Simulation summary

When unstrained TiN (Fm-3m) is measured, the volume is 9.49 Å³/atom (diffraction).
Q: What does LDA give for rock-salt TiN in Fm-3m (-1% biaxial strain in the (001) plane)?
A: The volume is 9.0 Å³ per atom.

Q: What does PET-OMat-S (machine-learned potential) give for hexagonal Gd2O3 in P-3m1 (-1% biaxial strain in the (0001) plane)?
A: The energy relative to the unstrained cell is 2.307 meV/atom and the mean in-plane stress, positive in tension is -2.638 GPa.

In the lab, unstrained LaCo5 (P6/mmm) shows a saturation moment per atom of 1.22 μB.
Task: estimate the vdW-DF2 result for CaCu5-type LaCo5 in P6/mmm (-2% biaxial strain in the (0001) plane).
Answer: net moment 1.11 μB per atom

Q: What does GGA-PBE give for Sc5InN6 in P2/m (remark: doubtful)?
A: The static permittivity is 57.2.

Q: What does PET-OMat-S (machine-learned potential) give for zircon (ZrSiO4) (-1.5% biaxial strain in the (001) plane)?
A: The energy relative to the unstrained cell is 5.630 meV/atom and the mean in-plane stress, positive in tension is -5.529 GPa.

Q: What does B3PW91 give for K4AgAuSbAs in Cm (+1.5% biaxial strain in the (001) plane)?
A: The computed smallest direct gap is 2.186 eV.

Task: estimate the GFN1-xTB (tight binding) result for Ga2Al2SbAs3 in R3m (+4.5% biaxial strain in the (11-20) plane, other dimensions held).
Answer: energy relative to the unstrained cell 37.86 meV/atom and mean in-plane stress, positive in tension 5.104 GPa

Task: estimate the GGA-PBEsol result for a two-dimensional (2D) nanosheet of SnSb2Te4.
Answer: electron affinity 4.28 eV

Q: What does GGA-PBEsol give for a two-dimensional (2D) nanosheet of AuBr (+6% uniaxial strain in its plane, at right angles to a shortest lattice vector) (remark: doubtful)?
A: The mean distance to the nearest neighbour is 2.484 Å, the shortest distance from Br to its first shell of neighbours is 2.484 Å and the longest distance from Br to its first shell of neighbours is 2.484 Å.

Q: What does GGA-PBEsol give for γ-TaNO (+2.25% uniaxial strain along [010])?
A: The longest distance from N to its first shell of neighbours is 2.187 Å and the mean transverse strain is -0.646 %.

Q: What does PET-OMat-S (machine-learned potential) give for Mn2AlSb in P21 (-0.8% biaxial strain in the (100) plane)?
A: The energy relative to the unstrained cell is 1.180 meV/atom and the mean in-plane stress, positive in tension is -1.555 GPa.

Task: estimate the PW91 result for Ag2NiSn in Pm.
Answer: energy of formation 0.10 eV per atom